Calculated properties

WMo2NiB3 [Cmcm] by DFT (LDA) → volume 10.0 Å³ per atom
EuMoO₄ [I4₁/a, #88] by r2SCANh → volume 14.1 Å³ per atom
ordered Mg₀.₂Cd₀.₈Te [I4̄, #82] by r2SCAN+rVV10 → volume 34.4 Å³ per atom
Pt₃Se₄ [P2/m, #10] by DFT (r2SCAN) → volume 22.0 Å³ per atom
Ti₃Re [Immm, #71] by DFT (r2SCAN) → volume 16.2 Å³ per atom
KAuSn [C2/m, #12] by DFT (r2SCAN) → volume 30.4 Å³ per atom
K₄Bi₂O₅ [P1̄, #2] by DFT (r2SCAN) → volume 20.6 Å³ per atom
monoclinic Cu₂SiS₃ by hybrid DFT (HSE06) → volume 17.8 Å³ per atom
K₃FeO₃ [C2/m, #12] by DFT (r2SCAN) → volume 17.7 Å³ per atom [measured: volume = 18.04 Å³/atom (diffraction)]
Sc3Pt2In3 [P-62m] by DFT (r2SCAN) → volume 20.2 Å³ per atom
YPd₄AuAl₂ [I4/mmm, #139] by DFT (r2SCAN) → volume 16.1 Å³ per atom
FeCoSn₂ [P2/m, #10] by DFT (PBEsol) → volume 16.8 Å³ per atom
ordered MoTe₁.₅Se₀.₅ [P3m1, #156] by HSE06+D3 → volume 21.8 Å³ per atom
YRhSi [Pnma] by DFT (r2SCAN) → volume 18.0 Å³ per atom
Sr14Sn3As12 [R3] by r2SCAN+rVV10 → volume 29.3 Å³ per atom
PbS₂ [P6₃mc, #186] by optB88-vdW → volume 24.3 Å³ per atom